Computed values

Se3 Te1 W2 (#44), ordering with Imm2 symmetry, 29% of pairs unlike by rVV10 → formation energy per atom -0.3 eV/atom
Cu6 Se8 Ta1 V1 (#115), +1% biaxial strain parallel to (001) by PBEsol → relative change in the (001) interplanar spacing -0.425 %
Nb3 Si4 W1 (#6) by PET-MAD-S 1.6 (machine-learned potential) (remark: doubtful: it relaxed to a cell whose proportions differ from the given one's by over 8%) → formation energy per atom -0.5 eV/atom
La3NbO7 (Cmcm), +2.4% uniaxial strain along [100], other dimensions held by TPSS → theoretical band gap Eg 3.1 eV; vs experiment: unstrained La3NbO7 (phase not stated): band gap = 3.9 eV (powder)
VNbSe4 (Cmmm) by LDA → net spin moment 0.0 μB per atom
A-type neodymium oxide by PW91 → highest spin moment of any atom 2.979 μ_B; vs experiment: ordered moment = 1.87 μB (trigonal A-type, ceramic, for Nd, 0.28 K, neutron powder diffraction)
tin dioxide (#137) by LDA → theoretical band gap Eg 0.7 eV; vs experiment: SnO2 (P42/mnm): band gap = 3.59 eV
Ag2 Cu4 Ni1 Pt1 (#123), +2.4% biaxial strain parallel to (001) by r2SCAN → density of states within about 0.4 eV of the Fermi energy 0.428 states/eV per atom
SnGeSi4N8 (Pm), +1.6% biaxial strain in the (001) plane by PBE → unit cell dimension a 8.012 Å, lattice constant b 3.085 Å, c-axis lattice parameter 7.924 Å, crystal density 4.068 g/cm3, average nearest-neighbor distance 1.777 Å, d_min(Sn–first shell) 1.959 Å
SmOCl (P4/nmm), -0.8% biaxial strain in the (110) plane by PET-OMat-S (machine-learned potential) → E_strain 1.081 meV per atom, mean in-plane stress (negative in compression) -1.226 GPa
Cu2InGaO4 (P2/m) by r2SCAN+D4 → bulk elastic modulus 157 GPa
Al1 B7 N6 P2 (#8) by PBE+D3(BJ) → average volume per atom 11 Å³ per atom
cobalt aluminide (#166), uniaxial [11-20] strain of +1.5% by PBEsol → density of states within about 0.2 eV of the Fermi energy 0.876 states/eV per atom, Fermi-surface average of vF 3.505 10⁵ m/s, spin polarisation in the vicinity of the Fermi level -28.81 %, highest spin moment of any atom 0.651 μ_B, E_strain 0.733 meV per atom, uniaxial stress (+ tensile, − compressive) 1.407 GPa
Ge1 Sb2 Se1 Te3, sheet, uniaxial Δa/a0 = +0.5%, with a the shortest lattice vector by HSE06 → theoretical minimum direct band gap 0.719 eV
Ni2Cu3 (R-3m), +3% uniaxial strain along [0001] by PBEsol → average volume per atom 11 Å³ per atom
Co1 Fe1 O6 Sr2 (#225) by PBEsol → formation energy per atom -2.0 eV/atom